B2 TiRu, external pressure of 3 GPa
functional: DFT-r2SCAN
volume: 14 Å³/atom
experiment: TiRu (Pm-3m) at ambient pressure: volume = 14.42 Å³/atom (diffraction)

1T-lithium titanium disulfide in P-3m1, trigonal
functional: RPBE
volume: 16 Å³/atom
experiment: volume = 16.03 Å³/atom (diffraction)